Q: What does PBEsol+U give for VNCl in Cmmm, orthorhombic (at 6 GPa)?
A: The theoretical band gap is 0.00 eV.

Task: estimate the r²SCAN result for AgTlTe in Pnma.
Answer: average electron effective mass 0.21 m₀

Q: What does PBE+D3(BJ) give for W3TiS7Se in P3m1?
A: The enthalpy of formation is -0.98 eV atom⁻¹.

Task: estimate the DFT-LDA result for YMoSe3 in P3m1 (+1.5% uniaxial strain along [11-20], other dimensions held).
Answer: net magnetization 0.00 μ_B/atom

Experimentally, Al8C3N4 (R-3m) at ambient pressure has a volume of 10.93 Å³/atom (diffraction).
Task: estimate the GGA-PBEsol result for Al8C3N4 in R-3m, rhombohedral (at 2.5 GPa).
Answer: average volume per atom 10.9 Å³ per atom

Task: estimate the DFT-LDA result for RhPt2Pd2Au3 in P2/m (-1% biaxial strain in the (001) plane) (remark: doubtful).
Answer: net magnetization 0.00 μ_B/atom

Q: What does GGA-PBE give for Ti2W3 in Fmmm, orthorhombic (-1.5% biaxial strain in the (010) plane)?
A: The electronic density of states near the Fermi level (within about 0.2 eV) is 1.126 states/eV per atom, the strain energy per atom is 8.344 meV/atom and the average in-plane stress (tensile positive) is -5.329 GPa.

Q: What does r2SCAN+D3(BJ)-ATM give for 2H-WSe2 (-3.6% biaxial strain in the (0001) plane, other dimensions held)?
A: The strain energy per atom is 44.11 meV/atom and the average in-plane stress (tensile positive) is -10.17 GPa.

Task: estimate the GGA-PBE result for a 2D form of SnPtS4 (on the lattice of SnPtSe4).
Answer: theoretical band gap 1.42 eV

Measurements on ZrSe2 (P-3m1) find a smallest direct gap of 1.61 eV.
Task: estimate the HSE03 result for CdI2-type ZrSe2.
Answer: theoretical minimum direct band gap 1.621 eV

When SnO2 (P42/mnm) is measured, the band gap is 3.6 eV (300 K, optical).
Task: estimate the DFT-LDA result for rutile SnO2 in P42/mnm.
Answer: theoretical band gap 0.83 eV

Task: estimate the GGA-PBEsol result for ZrMoN2 in R-3m.
Answer: electronic density of states near the Fermi level (within about 0.2 eV) 0.550 states/eV per atom and avg. Fermi velocity v_F 4.750 10⁵ m/s

Task: estimate the SevenNet-0 (machine-learned potential) result for Al6P5As in P-4m2, tetragonal.
Answer: C44 40.96 GPa

Q: What does mBJ give for RbLiTa2O6 in R3m, rhombohedral?
A: The hole eff. mass (directional harmonic avg.) is 1.892 m₀.

Task: estimate the WC result for CoNi3Si8 in Cmmm, orthorhombic (+1% biaxial strain in the (001) plane, other dimensions held).
Answer: electronic density of states near the Fermi level (within about 0.4 eV) 0.212 states/eV per atom, strain energy per atom 3.086 meV/atom and average in-plane stress (tensile positive) 3.646 GPa

Measurements on NbTe2 (C2/m) find a volume of 26.20 Å³/atom (diffraction).
Q: What does PBE+D3(BJ) give for 1T-NbTe2 in P-3m1, trigonal?
A: The average volume per atom is 25.1 Å³ per atom.

Q: What does PBE+D4 give for Cu6S2HCl in C2 (remark: doubtful)?
A: The hole eff. mass (directional harmonic avg.) is 1.020 m₀.

Task: estimate the EAM (force field) result for TaAl5 in R-3c, rhombohedral (remark: doubtful: it relaxed to a cell whose proportions differ from the given one's by over 8%).
Answer: average volume per atom 16.8 Å³ per atom

As measured, Cr (Im-3m) has a volume of 11.99 Å³/atom (diffraction).
Task: estimate the GGA-PBEsol result for bcc Cr (remark: doubtful).
Answer: average volume per atom 11.1 Å³ per atom

Q: What does GGA-PBEsol give for TiSi2O6 in C2, monoclinic (-0.5% biaxial strain in the (100) plane)?
A: The lowest zone-center optical phonon frequency (negative if imaginary) is 76.56 cm⁻¹, the one-third of the trace of the high-frequency dielectric tensor is 2.902 and the zero-frequency electronic refractive index (directional average) is 1.704.

Q: What does PBE+D3(BJ) give for VSnSe2S2 in P3m1, trigonal (-3% uniaxial strain along [1-100])?
A: The unit cell dimension a is 3.485 Å, the lattice parameter c is 11.66 Å, the ρ is 5.201 g/cm^3, the average distance from each atom to its closest neighbor is 2.494 Å, the minimum first-shell coordination distance d_min of V is 2.367 Å and the longest center-to-vertex distance in the V coordination polyhedron is 2.568 Å.

Task: estimate the HSEsol result for SrMnCO2 in Pmmm, orthorhombic (+2% uniaxial strain along [100]).
Answer: theoretical band gap 0.00 eV

Task: estimate the GGA-PBE result for MgZnO2 in Pmn21 (-2.4% uniaxial strain along [001], other dimensions held).
Answer: strain energy per atom 3.742 meV/atom and stress along the uniaxial loading direction (positive for tension) -4.077 GPa

Q: What does GGA-PBE give for InAlNSb in P3m1 (+2% uniaxial strain along [0001])?
A: The electronic density of states near the Fermi level (within about 0.2 eV) is 0.245 states/eV per atom and the stress along the uniaxial loading direction (positive for tension) is 2.169 GPa.

Task: estimate the GGA-PBEsol result for Ti4Nb2C3N3 in Pm, monoclinic.
Answer: average volume per atom 10.0 Å³ per atom

Q: What does r²SCAN give for AgAs2 in Pa-3, cubic (remark: doubtful: it includes the strain energy of another functional's geometry)?
A: The enthalpy of formation is 0.20 eV atom⁻¹.

Task: estimate the GGA-PBE result for a 2D form of GeSe (+1.5% biaxial strain in its plane).
Answer: EA 3.50 eV

In the lab, ZnSe (P63mc) shows a band gap of 2.8 eV (wurtzite, 0 K, direct).
Q: What does DFT-LDA give for wurtzite ZnSe in P63mc?
A: The theoretical band gap is 1.26 eV.

Q: What does PET-OMAD-S (machine-learned potential) give for Ti3Nb3Al2C4 in P3m1, trigonal (+0.5% biaxial strain in the (0001) plane)?
A: The average volume per atom is 12.9 Å³ per atom.

Task: estimate the r²SCAN result for Nb2CuAl in Pmmm, orthorhombic (+1% biaxial strain in the (001) plane).
Answer: average volume per atom 15.9 Å³ per atom

Task: estimate the PBE+D3(BJ) result for VPtSSe3 in P3m1, trigonal.
Answer: enthalpy of formation -0.53 eV atom⁻¹

Task: estimate the SevenNet-l3i5 (machine-learned potential) result for NbCrCN in P3m1, trigonal (+3% biaxial strain in the (11-20) plane, other dimensions held).
Answer: strain energy per atom 22.54 meV/atom and average in-plane stress (tensile positive) 9.248 GPa